1. Au3In (space group Pmmn), at a pressure of 3 GPa: r²SCAN lowest ω_opt(Γ) (< 0 if imaginary) 44.69 cm⁻¹
2. HfTiN (space group Cmmm): PET-MAD-S 1.6 (machine-learned potential) average volume per atom 13.8 Å³ per atom
3. HfGe2TiO8 (space group Cmmm): r²SCAN E_f -2.70 eV atom⁻¹
4. ordered Ta0.25Nb0.75B (space group Cm): HISS average volume per atom 11.2 Å³ per atom
5. RbK2I3 (space group P-3m1): GGA-PBEsol CBM effective mass 0.32 m₀
6. YScAg2S4 (space group Cmm2): LDA CBM effective mass 1.14 m₀
7. Cs2AgBiBr6 (space group Fm-3m), at a pressure of 6 GPa: GGA-PBEsol lowest ω_opt(Γ) (< 0 if imaginary) -33.41 cm⁻¹
8. BeHgMnTe3 (space group Imm2): HSE (remark: not the ground state) average volume per atom 29.8 Å³ per atom
9. LaAlSi (space group P-6m2), lattice parameters set to LaAlGe values: MS1 calculated electronic band gap 0.00 eV
10. LaGaSe2 (space group P21/m): PET-OMAD-S (machine-learned potential) E_f -1.33 eV atom⁻¹
11. KNaNb2O6 (space group R3m): r²SCAN lowest ω_opt(Γ) (< 0 if imaginary) -40.80 cm⁻¹, ε∞ (isotropic average) 4.829, long-wavelength index of refraction (isotropic average) 2.197, double refraction (ne − no) -0.094 [experiment: KNaNb2O6 (alloy, Amm2): electronic permittivity 4.8 (99% dense, 295 K, oscillator fit to infrared reflectivity and THz spectra); Na0.5K0.5NbO3 (alloy, Amm2): refractive index 2.23 (film, at 670 nm, along c, 298 K, approximate value, waveguide refractometry)]
12. InCdBiCl6 (space group P312): r²SCAN+SOC hole eff. mass (directional harmonic avg.) 0.860 m₀
13. Cd3GeN (space group Pm-3m): HSEsol calculated electronic band gap 0.00 eV
14. SrMgPt2Sn (space group I-4m2): PET-MAD-S 1.6 (machine-learned potential) E_f -0.91 eV atom⁻¹
15. ordered HfS1.5Te0.5 (space group P3m1): HSE06+D3(BJ) calculated electronic band gap 0.00 eV
16. rock-salt CdO, (110) in-plane biaxial strain of -1.5%: r²SCAN strain energy per atom 3.981 meV per atom, direction-averaged in-plane stress σip (positive for tension) -3.287 GPa
17. KYO2 (space group P6_3/mmc): r²SCAN theoretical density 4.147 g cm⁻³, mean nearest-neighbour (NN) spacing 2.425 Å, a-axis lattice constant 3.451 Å, length of lattice vector c 12.42 Å, mean bond length between the Y site and its 6 nearest neighbours 2.303 Å
18. BiAlTe3 (space group P2_1/m): PET-OMAD-S+D3(BJ) (machine-learned potential) average volume per atom 32.8 Å³ per atom
19. Ag2BiGaTe4 (space group I-4): r²SCAN E_f -0.19 eV atom⁻¹
20. TiWRuAl3 (space group Amm2): r²SCAN+SOC near-Fermi-level density of states (DOS, window half-width ≈ 0.2 eV) 0.440 states/eV per atom
21. hcp Au (space group P63/mmc), +0.5% uniaxial strain along [11-20]: HSE (remark: doubtful: the k-mesh, or the interpolation on it, may be too coarse) strain energy per atom -0.584 meV per atom, σ (uniaxial, tension positive) -0.561 GPa
22. Hf3NbCN3 (space group Immm): PET-MAD-S 1.6 (machine-learned potential) (remark: without LO-TO splitting) highest Γ-point phonon frequency 618 cm⁻¹
23. NaYS2 (space group I4_1/amd): PET-OMat-S (machine-learned potential) E_f -1.84 eV atom⁻¹
24. AgAlSe2 (space group P3m1), +1.5% uniaxial strain along [1-100], other dimensions held: HSE calculated electronic band gap 1.84 eV [experiment: unstrained AgAlSe2 (I-42d): band gap 2.55 eV]
25. BeZn3Te4 (space group R3m), +4.5% shear strain between [1-100] and [0001]: TASK calculated min. direct gap 2.810 eV
26. WO3 (space group P2_1/c): LDA (remark: doubtful: it includes the strain energy of another functional's geometry) E_f -2.53 eV atom⁻¹ [experiment: WO3 (monoclinic, P21/c): formation enthalpy -842.7 kJ/mol (298 K)]
27. Sr2Ca2As2S (space group I4/mmm): GLLB-SC calculated min. direct gap 2.203 eV
28. Sc2RuZn2 (space group I4/mmm): r²SCAN+SOC near-Fermi-level density of states (DOS, window half-width ≈ 0.2 eV) 0.279 states/eV per atom
29. Ru5Ge (space group P2/m), +2% axial strain along [010] at fixed cross-section: HSE (remark: without LO-TO splitting) highest Γ-point phonon frequency 267 cm⁻¹
30. Y6Zn2AlIn3 (space group I4mm): PET-MAD-S 1.6 (machine-learned potential) lowest ω_opt(Γ) (< 0 if imaginary) 61.27 cm⁻¹
31. Sc4InGaN6 (space group C2/m): PET-OMat-S (machine-learned potential) G_Hill 116.5 GPa, Young's modulus (Voigt–Reuss–Hill average) 289.6 GPa, ν (Hill average) 0.242, polycrystalline longitudinal elastic wave velocity vl 7.978 km/s, polycrystalline transverse sound velocity 4.653 km/s, Debye temperature from elastic wave velocities 680.2 K
32. NaLi3HfS4 (space group P-43m): r²SCAN+D3(BJ) E_f -1.58 eV atom⁻¹